Mo2SSe2Te [P3m1]
functional: PBE+D3(BJ)
lattice parameter a: 3.293 angstrom
lattice parameter c: 12.76 angstrom
mass density: 7.062 g/cm^3
mean distance to the closest neighbouring atom: 2.520 angstrom

YSc2N3 [P-3m1], +2% (10-10) biaxial strain, out-of-plane dimension fixed
functional: PBEsol
mean distance to the closest neighbouring atom: 2.301 angstrom
min. Y–1NN distance: 2.387 angstrom
maximum first-shell bond length around yttrium: 2.400 angstrom

CdZnSSe [P3m1]
functional: GW (G₀W₀@LDA)
theoretical electronic band gap: 1.83 eV
measured: Cd0.5Zn0.5S0.5Se0.5 (wurtzite, P63mc): band gap = 2.45 eV (film, 300 K, optical transmission)

ZnSn3O4 [Pmm2]
functional: r²SCAN+D3(BJ)
hole effective mass mh* harmonically averaged over directions: 0.543 m0

Ru4Pb3Si [R3]
functional: PBEsol
atomic volume: 17.2 Å³/atom

Bi2TaNbO8 [Pm], -1.5% uniaxial strain along [100]
functional: PBEsol
maximum first-shell bond length around tantalum: 2.097 angstrom
mean transverse strain ε_trans: 0.163 %

MgLa2O4 [I4/mmm], applied [110]–[001] shear of +1.5%
functional: r²SCAN+D4
theoretical minimum direct band gap: 3.036 eV

SnIn2Te4 [R-3m]
functional: rev-vdW-DF2
theoretical electronic band gap: 0.00 eV

Hf3ZrO8 [P-4m2], -3% biaxial strain in the (001) plane
functional: PET-OMat-S (machine-learned potential)
atomic volume: 10.8 Å³/atom

ordered Si0.5Sn0.5 [P6_3mc]
functional: r²SCAN
theoretical electronic band gap: 0.45 eV

Hf3Ti2MoN6 [Pm], -1.6% biaxial strain in the (010) plane
functional: PBEsol
atomic volume: 10.2 Å³/atom

1T-SnSe2 [P-3m1], at 2 GPa
functional: PBE0
theoretical minimum direct band gap: 1.971 eV
measured: SnSe2 (CdI2 type, P-3m1) at ambient pressure: smallest direct gap = 1.62 eV (single crystal, 300 K, forbidden direct transitions, optical absorption edge)